Computed values

Formula, Symmetry, Method, Result, experiment
BST50 (BaSrTi2O6), Cm, r2SCAN meta-GGA, density 5.55 g/cm³; atomisation energy per atom 6.45 eV per atom, -
LiScCu2Sb2, P-3m1, HSE06 hybrid DFT, calculated energy band gap 0.00 eV, -
VReBr6, P4_2/m, r2SCAN+U+rVV10, maximum local magnetic moment 2.37 μ_B; magnetic polarization J 0.00 T; energy advantage of parallel spin alignment over the best alternative arrangement -193 meV per magnetic atom, -
LiHfSn, P6_3/mmc, r2SCAN meta-GGA, atomic volume 18.9 Å^3/atom, -
ThZrCo4, R3m, r2SCAN meta-GGA, density 10.23 g/cm³; atomisation energy per atom 5.14 eV per atom, -
CeMnAsO, P4/nmm, r2SCAN meta-GGA, magnetic moment per atom 0.00 μB per atom, -
NaCdCrF5, Pmmm, r2SCAN+U, heat of formation -2.53 eV per atom, -
m-lanthanum niobate, -, r2SCAN meta-GGA, atomic volume 14.0 Å^3/atom, volume 13.85 Å³/atom (diffraction)
CaGaSi, P-6m2, r2SCAN meta-GGA, magnetic moment per atom 0.00 μB per atom, -
Tl2CuFeF6, Fm-3m, r2SCAN+rVV10, heat of formation -2.11 eV per atom, -
BaCa2Br6, P-31m, DD-r2SCANH with spin-orbit coupling, calculated energy band gap 7.47 eV, -
potassium tetrabromoplatinate(II) (K2PtBr4), P4/mmm, rev-vdW-DF2, density 4.27 g/cm³; formation energy with respect to competing phases 40 meV atom⁻¹, -